{"compound": "In₂GaP₃", "space_group": "No. 156", "method": "MACE-MPA-0 (machine-learned potential)", "elastic constant C44 [GPa]": 27.71, "Poisson's ratio (Hill average)": 0.304, "Vickers hardness (empirical estimate) [GPa]": 4.708, "longitudinal speed of sound in a polycrystal [km/s]": 5.029, "transverse speed of sound in a polycrystal [km/s]": 2.669, "elastic Debye temperature [K]": 304.5}
{"compound": "Mn2Cl3Br3", "system": "sheet", "method": "PBE", "lowest optical phonon at the zone centre (negative if imaginary) [cm⁻¹]": -106.5}
{"compound": "gallium monosulfide (GaS)", "system": "2D sheet, biaxial strain ε_∥ = +3%", "method": "r2SCAN", "energy relative to the unstrained cell [meV/atom]": 16.48, "mean in-plane stress, positive in tension [N/m]": 2.996}
{"compound": "Rb2LiRhBr6", "space_group": "P-3m1", "system": "on the lattice of Rb2LiRhCl6", "method": "LDA", "computed smallest direct gap [eV]": 1.144}
{"compound": "zinc blende mercury(II) sulfide", "method": "HSE06", "computed band gap [eV]": 0.25, "experiment": "HgS (F-43m): optical gap = 0.54 eV (film, absorption edge from transmission and reflection)"}
{"compound": "Pd₆GeSi₂", "space_group": "No. 174", "method": "MS2", "remark": "doubtful: it includes the strain energy of another functional's geometry", "energy of formation [eV per atom]": -0.62}
{"compound": "orthorhombic sodium metatantalate", "space_group": "No. 62", "system": "at 2 GPa", "method": "PBEsol", "remark": "without LO-TO splitting", "top optical phonon [cm⁻¹]": 945}
{"compound": "Ba₂SrHfTi₂O₉", "space_group": "No. 65", "method": "PBE", "computed band gap [eV]": 2.11}